Ba₃KN₈Ta₃Zn (P2₁/c)
functional: the study of doping limits (r2SCAN, against HSE06's band edges)
EF − EV at the p-type doping limit: 1.62 eV
n-type doping limit below the conduction band minimum: 1.59 eV
lower of the two doping limits, each measured into the gap from its band edge: 1.59 eV

AlSi₂Y₂ (P4/mbm)
functional: r²SCAN
G-modulus: 68 GPa
modulus of elasticity in tension: 165 GPa

BaLa9Ge2S8 (Pmma)
functional: r²SCAN
specific surface energy of the easiest face in its most favourable termination: 0.31 J/m2
WF of the most easily formed facet in its most stable termination: 1.20 eV

Ir₅Y₄ (P6₃/mmc)
functional: r²SCAN
remark: the magnetic order is undecided
largest site-resolved magnetic moment: 0.22 μB
μ0M: 0.00 T
absolute spin polarisation at the Fermi level: 0.00 %
lowest energy among non-FM spin configurations, referenced to FM: 0.0 meV per magnetic atom

MgNb2O6 (I41/amd)
functional: HSE06
theoretical Eg: 3.35 eV
experiment: MgNb2O6 (Pbcn): optical gap 4.2 eV (single crystal, 15 K, optical absorption edge)

BiRu2O6 (P-31m)
functional: r2SCAN+rVV10
calculated density: 7.41 g/cc
energy relative to competing phases: 40 meV/atom
crystal binding energy relative to isolated atoms: 4.87 eV per atom

Li₂TeO₄ (lithium tellurate) (C2/c)
functional: G0W0@r2SCAN (with r2SCAN's spin-orbit coupling added)
minimum vertical band gap from one-shot GW with spin-orbit coupling: 5.29 eV
theoretical G₀W₀+SOC gap difference Eg(direct) − Eg(fundamental): 0.03 eV

As₅Fe₄Na₅O₂₄Se (I-4c2)
functional: HSE06
theoretical smallest direct gap: 3.75 eV
theoretical Eg^SOC: 3.75 eV

BMnPt (Cmcm), (010) surface plane
functional: r²SCAN
surface formation energy: 1.92 J/m2

Al₄N₅Y (P6₃mc)
functional: r²SCAN
bulk modulus B: 184 GPa

PdCu3As (P21/m)
functional: r²SCAN
net magnetic moment μ: 0.00 Bohr magnetons per atom

InNd₂Ni₂ (P4/mbm), (201) surface plane, ISPIN = 1
functional: r²SCAN
surface formation energy: 1.04 J/m2

BaF₇Nb (Pa-3)
functional: PBEsol
G-modulus: 24 GPa
modulus of elasticity in tension: 60 GPa

ReRh₃W₂ (P2₁/m)
functional: r²SCAN
bulk modulus B: 327 GPa

ClHg₂O (P2/c)
functional: r2SCAN+rVV10
V/N: 21.3 Å3/atom
experiment: ClHg2O (C2/c): volume 20.19 Å³/atom (diffraction)

C₃Ca₂₀O₄₂Si₈ (P1)
functional: r²SCAN
calculated density: 2.96 g/cc
energy relative to competing phases: 62 meV/atom
crystal binding energy relative to isolated atoms: 6.11 eV per atom

PdSnTh (F-43m), (210) surface plane
functional: r²SCAN
surface formation energy: 1.42 J/m2

Ti2NbCd2N2 (R3m)
functional: r²SCAN
G-modulus: 68 GPa
modulus of elasticity in tension: 176 GPa

GaLuO₆SiSr (P2₁/c)
functional: HSE06
theoretical Eg: 5.88 eV

H₆K₂LiY (Fm-3m)
functional: r²SCAN
V/N: 15.6 Å3/atom

N₄Ta₉ (R-3m)
functional: r²SCAN
G-modulus: 121 GPa
modulus of elasticity in tension: 319 GPa

FO₅PW (P-1), (100) surface plane
functional: r2SCAN+rVV10
semilocal ionization energy: 9.82 eV
semi-local DFT electron affinity (EA): 6.24 eV

Ba₂O₈Pt₃ (C2/m)
functional: HSE06
theoretical Eg: 2.48 eV

Ti₃N₄ (titanium(IV) nitride) (P-3m1)
functional: r²SCAN
V/N: 9.5 Å3/atom

HfNb3Se2 (Cm)
functional: r2SCAN+rVV10
net magnetic moment μ: 0.00 Bohr magnetons per atom

Fe₂O₉Ti₃ (C2/c)
functional: r²SCAN
G-modulus: 91 GPa
modulus of elasticity in tension: 239 GPa

Ag6AuSc5(SeO4)12 (C2/m)
functional: r²SCAN
calculated density: 4.37 g/cc
energy relative to competing phases: 29 meV/atom
crystal binding energy relative to isolated atoms: 4.02 eV per atom

AgBa₃CrN₃ (P6₃/m)
functional: r²SCAN
V/N: 23.5 Å3/atom

Ga₂SeSi (Pna2₁), (110) surface plane
functional: r²SCAN
VBM depth below vacuum: 4.78 eV

GeO₂₄V₅Y₆ (I-4m2)
functional: r2SCAN+U
G-modulus: 49 GPa
modulus of elasticity in tension: 132 GPa

Sc₅Se₄Te₄ (P1), (101) surface plane
functional: r2SCAN+rVV10
surface formation energy: 0.60 J/m2

GaPO₄ (gallium orthophosphate) (P2₁/c), ISPIN = 1
functional: r2SCAN+rVV10
V/N: 12.8 Å3/atom
experiment: GaPO4 (P3121): volume 12.74 Å³/atom (293 K, diffraction)